First-principles data

Formula; Space group; Case; measured; Functional; Remark; Result
Ruddlesden–Popper Nd2Ti2O5S2; -; -; -; HSE06; without LO-TO splitting; top zone-centre optical mode 902 cm-1
Mg5HgIn3Al; P4mm; -; -; r²SCAN; -; "width of the hyperbolic energy window 0.00 eV; C*_ab 1; perceptual lightness L* 93; a* 1; b* color value (+ yellow, − blue) -1; planar-surface α_s 16 %"
NbWO5(OH); P1; -; -; r2SCAN+rVV10; -; "mass density 5.94 g cm⁻³; energy relative to competing phases 28 meV/atom; atomisation energy per atom 6.18 eV/atom"
Tl2InGaTe4; I-42m; -; -; r2SCAN+rVV10; without LO-TO splitting; top zone-centre optical mode 208 cm-1
AsTeI; Pnma; -; -; r2SCAN+rVV10; -; "lowest optical phonon frequency ω_opt(Γ) 22 cm-1; maximum phonon frequency ω_max at Γ (with NAC) 220 cm-1; mean polar phonon frequency 48 cm-1"
HfOS; R-3m; -; -; r²SCAN; -; net magnetization 0.0 μB/atom
Li2MgF4; Cmmm; treated as non-magnetic; -; r2SCAN+U; -; ΔE_f -3.4 eV/atom
Rb2LiAlF6; P63mc; -; -; r²SCAN; -; net magnetization 0.0 μB/atom
ZrFeP; Pnma; -; -; r²SCAN; -; √⟨v_F²⟩ 2.32 10⁵ m/s
Ag2WS4; I-42m; -; -; r2SCAN, averaged at 300 K; -; mean hole effective mass m_h* 1.13 m_e
α-ZnP2O6; -; -; ZnP2O6 (phase not stated): formation enthalpy -497.9 kcal/mol (single crystal, 298.15 K); r²SCAN; -; ΔE_f -2.2 eV/atom
NaNbO3; R3c; -; NaNbO3 (perovskite, Pbcm): band gap 3.3 eV; evGW0; -; computed E_gap 4.9 eV
β-LiAsSe2; -; -; volume 21.74 Å³/atom (100 K, diffraction); r2SCAN+rVV10; -; mean atomic volume 22 Å³/atom
CsIn3SnAs2; Imm2; treated as non-magnetic; -; r²SCAN; -; "mass density 5.22 g cm⁻³; N(E_F) 0.147 per eV per atom"
Ca3PbS; Pm-3m; -; -; r2SCAN with spin-orbit coupling; -; E_inv (r2SCAN, negative for inverted bands) -0.13 eV
LiPtSb; Pnma; -; -; r²SCAN; -; "mass density 9.61 g cm⁻³; energy relative to competing phases 39 meV/atom; atomisation energy per atom 3.90 eV/atom; N(E_F) 0.30 per eV per atom"